Computed values

Compound & Space group & observed & Functional & Computed direct gap E_g^dir [eV] & Computed electronic band gap E_g with SOC included [eV] \\
\hline
tetragonal perovskite strontium hafnate & - & SrHfO3 (Pnma): band gap 6.1 eV (film, spectroscopic ellipsometry); SrHfO3 (cubic perovskite, Pm-3m): band gap 6.1 eV & HSE06 & 5.78 & 5.64 \\
NaGe₃P₃ & Pmc2₁ & band gap 2.06 eV (powder, diffuse reflectance) & HSE06 & 2.07 & 1.80 \\